Simulation summary

crystal  space group  system  method  remark  highest optical phonon frequency at Γ [cm^-1]  measured
SnGe2SiO8  C2  -  MACE-MPA-0 (machine-learned potential)  without LO-TO splitting  988  -
CoNiF4  Cmmm  -  MACE-MPA-0 (machine-learned potential)  without LO-TO splitting  447  -
B2 CoAl  No. 221  -  DFT (PBE)  without LO-TO splitting  327  -
cubic CaPbPt6O8  No. 200  -  MACE-MPA-0 (machine-learned potential)  without LO-TO splitting  497  -
VO2(R)  -  -  PET-OMat-S (machine-learned potential)  doubtful: it relaxed to a cell whose proportions differ from the given one's by over 8%; without LO-TO splitting  767  VO2 (low-temperature phase, P21/c): highest zone-centre phonon = 710 cm⁻¹ (infrared-active, E perpendicular to a_m, infrared spectroscopy)
monoclinic ordered Ge0.5Si0.5O2  No. 3  -  DFT (r2SCAN)  without LO-TO splitting  1123  -
monoclinic ordered Hf0.5Zr0.5Se2  No. 11  -  DFT (PBE)  without LO-TO splitting  229  -
tetragonal Pb2CeWS6  No. 123  -  SevenNet-0 (machine-learned potential)  without LO-TO splitting  402  -
ScPS2Te2  C2  -  PET-OMAD-S+D3(BJ) (machine-learned potential)  without LO-TO splitting  507  -
rhombohedral ordered AlTe0.5Se0.5  No. 160  using the Ga2TeSe cell parameters  DFT (LDA)  without LO-TO splitting  448  -
tetragonal TaSiAs  No. 129  -  DFT (PBE)  without LO-TO splitting  406  TaSiAs (P4/nmm): highest zone-centre phonon = 420 cm⁻¹ (nanostructure, Raman)
CdMg3O4  Pm  -  CHGNet 0.3.0 (machine-learned potential)  without LO-TO splitting  514  -